Simulation summary

GW (G0W0 from PBE) run on silver aluminate (AgAlO₂) (R3m) finished: theoretical E_g = 2.1 eV; vs experimental value: AgAlO2 (orthorhombic β, Pna21): band gap = 2.95 eV
GFN1-xTB (tight binding) run on TaNbMo2S8 (Pm), -3.6% uniaxial strain along [010], other dimensions held finished: theoretical E_g = 0.0 eV
DFT (PBE) run on La₂ScTi (Pmm2) finished: theoretical E_g = 0.0 eV
r2SCAN meta-GGA run on wurtzite SiGe (P6₃mc), +2.4% uniaxial strain along [11-20] finished: theoretical E_g = 0.3 eV; vs experimental value: Si0.5Ge0.5 (alloy, amorphous): optical gap = 1.43 eV (film, hydrogenated a-Si,Ge:H, about 50 at.% Ge, magnetron sputtered, Tauc plot)
HSE06@PBE run on rutile magnesium fluoride, -1.6% biaxial strain in the (001) plane finished: theoretical E_g = 9.2 eV; vs experimental value: unstrained MgF2 (P42/mnm): band gap = 12.4 eV (reflectance)
LDA (VWN) run on Ti₅Ga₄ (P6₃/mcm), +1% uniaxial strain along [0001] finished: theoretical E_g = 0.0 eV
r2SCAN+rVV10 run on MgSn₃O₄ (P4mm) finished: theoretical E_g = 1.1 eV
DFT (PBEsol) run on phenacite-type germanium nitride, +1% biaxial strain in the (0001) plane finished: theoretical E_g = 1.8 eV